Simulation summary

GeSn2N4 [P21/m, monoclinic], +1% equibiaxial strain in (001) | PBE | atomic volume: 15.8 Å^3/atom
GeSiO4 [Cmmm] | vdW-DF-C09 | calculated lowest direct band-gap energy E_dir: 2.481 eV
Sc6Cr16Au7 [Fm-3m, cubic] | PBE | enthalpy of formation: 0.18 eV per atom
AuCuSn8 [C222, orthorhombic] | SevenNet-l3i5 (machine-learned potential) | bulk modulus K: 48 GPa
SnPbSSe [Pm, monoclinic] | TPSS (remark: doubtful: the k-points may have missed a band edge, or a crossing of bands) | hole effective mass m_h* harmonically averaged over directions: 0.379 m_0
ordered Mg0.25Cd0.25Zn0.5O [Amm2, orthorhombic], +2.4% equibiaxial strain in (001) | GW (G0W0@PBEsol) | calculated band gap: 1.61 eV
CoNiGeS4 [Cm] | PBE | N(E) within ~0.2 eV of E_F: 0.458 states/eV per atom
PdAgCuSb [P3m1] | PET-OMAD-S (machine-learned potential) | min. optical phonon freq. at Γ (imag. as negative): 78.37 1/cm
CsGaF4 [I-4m2] | PBE | lattice parameter a: 7.904 angstrom | mass per unit volume: 3.532 g/cm^3 | ⟨d_NN⟩: 2.023 angstrom
SnO2 [Fddd, orthorhombic] | MACE-MPA-0 (machine-learned potential) | enthalpy of formation: -1.43 eV per atom; vs experiment: SnO2 (tetragonal, P42/mnm): formation enthalpy = -580.7 kJ/mol (298 K)
Mg2GeHfO6 [R3, rhombohedral] | SevenNet-0+D3(BJ) (machine-learned potential) | bulk modulus K: 153 GPa
Mg3PdCu8 [P-4m2, tetragonal] | EAM (force field) | min. optical phonon freq. at Γ (imag. as negative): 71.76 1/cm
4H-Ge [P63/mmc], -3% biaxial strain in the (10-10) plane | Tersoff (force field) (remark: without LO-TO splitting) | highest-frequency Γ mode without LO–TO splitting: 356 1/cm; vs experiment: unstrained Ge (diamond type, Fd-3m): highest zone-centre phonon = 301 cm⁻¹ (Raman scattering)
GeGa2Sb2Te7 [P3m1, trigonal] | r2SCAN (remark: doubtful: it includes the strain energy of another functional's geometry) | enthalpy of formation: -0.13 eV per atom
Y2O3 [Pbcn, orthorhombic], in the In2O3 lattice | MACE-MPA-0 (machine-learned potential) | VRH shear modulus G: 59.53 GPa | Hill Young's modulus E_H: 164.8 GPa; vs experiment: unstrained Y2O3 (Ia-3): shear modulus = 69.6 GPa (ceramic, 298 K, extrapolated to zero porosity); unstrained Y2O3 (bixbyite, Ia-3): Young's modulus = 175 GPa
Li2FeTe2 [P-4m2] | WC (remark: not the ground state) | net magnetization: 0.80 μB per atom
BeZnSeTe [P3m1, trigonal], -3% equibiaxial strain in (0001) | GLLB-SC | hole effective mass m_h* harmonically averaged over directions: 0.312 m_0
GeSi5N8 [Pm] | PBE | hole effective mass m_h* harmonically averaged over directions: 1.103 m_0
InAlGa2N3P [Pm, monoclinic], -1% equibiaxial strain in (001) | r²SCAN+rVV10 (remark: doubtful: the gap is so narrow that the bands may be crossed or inverted) | calculated lowest direct band-gap energy E_dir: 0.041 eV
BiPb2TaO6 [Fm-3m, cubic] | PBE | enthalpy of formation: -1.64 eV per atom
PtSi [P213, cubic] | PBEsol | mass per unit volume: 12.54 g/cm^3 | ⟨d_NN⟩: 2.452 angstrom | lattice parameter a: 4.907 angstrom | average Pt-site bond length (7 nearest neighbors): 2.617 angstrom; vs experiment: PtSi (MnP type, Pnma): density = 12.394 g/cm³ (X-ray density)
NiCdO4 [Amm2, orthorhombic], P = 10 GPa | vdW-DF-C09 | N(E) within ~0.2 eV of E_F: 0.486 states/eV per atom | spin polarization near E_F: -6.87 % | largest local magnetic moment (spin contribution): 0.076 Bohr magnetons
PdSi [P213, cubic] | PBE | min. optical phonon freq. at Γ (imag. as negative): 65.55 1/cm
Cu2NiSn [Pmmn, orthorhombic], +4.5% equibiaxial strain in (001) | PBEsol | calculated band gap: 0.00 eV
ordered Ga0.75Al0.25Sb [P-4m2, tetragonal] | PBEsol | atomic volume: 28.8 Å^3/atom
HfO2 [P42/nmc], -2% biaxial strain in the (110) plane | PBE | min. optical phonon freq. at Γ (imag. as negative): 86.12 1/cm | mean electronic dielectric constant ε_∞: 5.067; vs experiment: unstrained HfO2 (phase not stated): electronic permittivity = 4 (from refractive index squared)
Ba3Sn2 [P43212, tetragonal], -1.5% strain along the [001] axis, no transverse cell relaxation | PBE+D3(BJ) | hole effective mass m_h* harmonically averaged over directions: 0.773 m_0
Cd3TeS2 [Cmc21], +1.2% uniaxial strain along [100] | Stillinger-Weber (force field) | atomic volume: 27.7 Å^3/atom
Ti4O5 [I4/m] | revPBE | calculated band gap: 0.00 eV
Na2PtC2 [P-3m1, trigonal] | r2SCAN (remark: doubtful) | hole effective mass m_h* harmonically averaged over directions: 0.517 m_0
MnBi2Te4 [R-3m] | rev-vdW-DF2 | calculated band gap: 0.41 eV; vs experiment: band gap = 0.17 eV (single crystal, 30 K, infrared interband onset)
ZnSiN2 [P3m1] | PBEsol | calculated band gap: 0.72 eV